Computed values

Task: estimate the r²SCAN result for Y2InGe2 (Cmmm, orthorhombic).
Answer: volume 23.4 Å³ per atom

Task: estimate the r²SCAN result for Y6IrO12 (R-3).
Answer: volume 13.5 Å³ per atom

Task: estimate the GGA-PBEsol result for Hf36SnSi17C18 (P-6m2, hexagonal).
Answer: volume 15.2 Å³ per atom

Task: estimate the r²SCAN result for Ta7Nb8C16Te (P-1, triclinic) (NM calculation).
Answer: volume 11.3 Å³ per atom

Q: What does r²SCAN+rVV10 give for HgBiAs (P3m1, trigonal)?
A: The volume is 27.4 Å³ per atom.

Task: estimate the r²SCAN+rVV10 result for Mg2TeO5 (C2/c, monoclinic).
Answer: volume 11.0 Å³ per atom

Task: estimate the r²SCAN result for CaFe4As3 (Pnma, orthorhombic).
Answer: volume 16.6 Å³ per atom
Experimentally, CaFe4As3 (Pnma) has a volume of 15.98 Å³/atom (15 K, diffraction).

Q: What does rev-vdW-DF2 give for CdGa2Se2 (R-3m)?
A: The volume is 27.3 Å³ per atom.

Q: What does r²SCAN+U give for Lu24Cu7MoO48 (P1, triclinic)?
A: The volume is 12.3 Å³ per atom.

Q: What does r²SCAN give for Bi2Te2O7 (C2/m, monoclinic)?
A: The volume is 16.8 Å³ per atom.

Task: estimate the r²SCAN result for Li2FeI4 (P-42m).
Answer: volume 35.7 Å³ per atom

Task: estimate the r²SCAN+rVV10 result for VNi12Ge3 (P4/mmm, tetragonal).
Answer: volume 10.9 Å³ per atom